First-principles data

Q: What does DFT (r2SCAN) give for hexagonal Al1 K1 Si1 (P-6m2)?
A: The average electron effective mass is 0.32 m0.

Task: estimate the DFT (r2SCAN) result for AgBC4N4 (P-43m).
Answer: lattice constant a 5.744 Å, crystal density 1.952 g cm⁻³ and average nearest-neighbour interatomic distance 1.303 Å
In experiments on it, a = 5.732 Å (cubic) and the density is 1.964 g/cm³ (cubic, X-ray density).

Q: What does DFT-PBEsol give for monoclinic Ba2 In3 Mg1 (Cm) ((001) plane strained biaxially by -0.75%) (remark: without LO-TO splitting)?
A: The highest-frequency Γ mode without LO–TO splitting is 220 cm-1.

Q: What does DFT (r2SCAN) give for MnP-type WP (Pnma) (+2% uniaxial deformation along [100])?
A: The electron-phonon mass enhancement parameter λ is 0.499 and the electronic mean free path at room temperature is 4.527 nm.
When unstrained WP (Pnma) is measured, the electron–phonon coupling constant is 0.453 (single crystal, by McMillan's formula, McMillan formula).